Within PBEsol+D3(BJ), Ag3InGa2O6 (C2/m) (remark: doubtful: it includes the strain energy of another functional's geometry) is found to have an enthalpy of mixing ΔH_mix from the R-3m end members AgInO2 and AgGaO2 of 11.45 meV per atom.
MoO3-II (+1.5% biaxial strain parallel to (001)) was studied in rVV10 (remark: without LO-TO splitting), where its ω_max(Γ) equals 990 1/cm. Measurements on unstrained MoO3 (alpha, orthorhombic layered, Pnma) find a highest zone-centre phonon of 992 cm⁻¹ (300 K, micro-Raman).
Within HISS+SOC, monoclinic Pb3Hg2Se3Te2 (Cm, No. 8) (constrained to the Cd3Hg2Se3Te2 lattice) is found to have a calculated direct band gap of 1.556 eV.
Within SevenNet-0 (machine-learned potential), MgOF (C2/m) (remark: without LO-TO splitting) is found to have an ω_max(Γ) of 817 1/cm.
Within DFT-LDA, rhombohedral MgYPdAg (R3m, No. 160) (constrained to the MgLaPdAg lattice) is found to have an electronic density of states near the Fermi level (within about 0.2 eV) of 0.585 states/eV per atom and a Fermi velocity averaged over the Fermi surface of 5.443 10⁵ m/s.
Within HISS, tetragonal ZrTi2Ru (P4/mmm, No. 123) is found to have a calculated electronic band gap of 0.00 eV.
Within SevenNet-l3i5 (machine-learned potential), AuZnGe (F-43m) is found to have a cell volume per atom of 19.6 A^3/atom.
Within DFT (PBEsol), hexagonal IrCu2 (P-62m, No. 189) is found to have a wavenumber of the lowest-lying optical phonon at the Brillouin zone centre (negative if imaginary) of -30.08 1/cm.
rhombohedral H3OI (R3m, No. 160) was studied in rVV10 (remark: doubtful: it relaxed to a cell whose proportions differ from the given one's by over 8%), where its cell volume per atom equals 15.9 A^3/atom.
trigonal Ti3TaIn2 (P-3m1, No. 164) was studied in DFT (r2SCAN), where its ΔEf equals -0.19 eV/atom.
Within HSE06+D3, solid hydrogen peroxide (HO) (ε_biax = +2.4% in the (110) plane, all other strains zero) is found to have a wavenumber of the lowest-lying optical phonon at the Brillouin zone centre (negative if imaginary) of 83.79 1/cm.
Ni3In (P63/mmc) (-0.8% uniaxial strain along [1-100]) was studied in DFT (PBEsol) (remark: without LO-TO splitting), where its ω_max(Γ) equals 272 1/cm.